Computed values

LaYScAlO6 in R3, -0.5% uniaxial strain along [11-20] by PET-MAD-S 1.6+D3(BJ) (machine-learned potential) => cell volume per atom 12.3 Å3/atom
MnPt9Au2 in P4/mmm by GGA-PBEsol => cell volume per atom 15.1 Å3/atom
1T-TiS2, under uniaxial strain of -2% in the [0001] direction by r²SCAN+D3(BJ) => cell volume per atom 18.7 Å3/atom [observed: unstrained TiS2 (P-3m1): volume 19.14 Å³/atom (diffraction)]
tetragonal Mg-Ti-Pt compound MgTi2Pt9 in #123 by GGA-PBEsol => formation energy per atom -0.83 eV atom⁻¹
tetragonal calcium copper zinc germanide (CaCuZnGe2) in #119 by HSE12 => computed energy gap 0.00 eV
hexagonal palladium platinum germanide (PdPtGe) in #186, -2.4% isotropic strain within the (0001) plane by r²SCAN => strain along the (0001) plane normal 4.132 %
tetragonal Ti-Au-Al-Ga compound Ti2Au2AlGa in #115 by HSE => cell volume per atom 18.4 Å3/atom
rhombohedral AgCaTeI in #166 by r²SCAN+D3(BJ) => formation energy per atom -1.29 eV atom⁻¹